DFT results

Compound & Space group & Case & Method & Computed bandgap energy [eV] & measured \\
\hline
elemental nitrogen (N) & Cmcm, #63 & ε_[010] = +3%, uniaxial & vdW-DF-cx & 6.59 & N2 (Pa-3): optical gap 8.5 eV (film, 6 K, VUV absorption) \\
ZrSSe & P6$_{3}$mc, #186 & - & LDA & 0.38 & ZrSSe (P-3m1): band gap 1.46 eV (single crystal, n-type, approximate) \\
ScGaO$_{3}$ & R$\bar{3}$, #148 & - & evGW0@PBEsol & 6.71 & - \\
LaAuPdIn & R3m, #160 & - & mBEEF & 0.00 & - \\
Zr3Mo & Imma & - & HSEsol & 0.00 & - \\
Ti$_{2}$Au & I4/mmm, #139 & - & HISS & 0.00 & - \\
TiFeCoGa & F-43m & - & HSEsol & 0.96 & - \\
HfW$_{3}$B$_{4}$ & Pmm2, #25 & - & HISS & 0.00 & - \\
MgPtPdSi & Pmmm, #47 & lattice fixed to that of MgPtPdGe & HSE12s+SOC & 0.00 & - \\
BaZrN$_{2}$ & P4/nmm, #129 & under 12 GPa & HSE06 & 1.92 & BaZrN2 (P4/nmm) at ambient pressure: band gap 1.97 eV (polycrystal, optical absorption edge) \\
TaNbN2 & P-62m & - & PBEsol & 0.00 & - \\
Hf3GeO8 & Pmmm & - & GW (G₀W₀@r²SCAN) & 3.55 & - \\
Y$_{2}$C$_{3}$N$_{6}$ & C2/m, #12 & - & HSE06 & 3.60 & - \\
AgAu5Sn2 & I4/mmm & - & HSE06 & 0.00 & - \\
Nb$_{3}$V$_{2}$Cr & Cmmm, #65 & (001) plane strained biaxially by +2.4% & PBEsol & 0.00 & - \\
TiVW$_{2}$ & Cmmm, #65 & - & HSEsol & 0.00 & - \\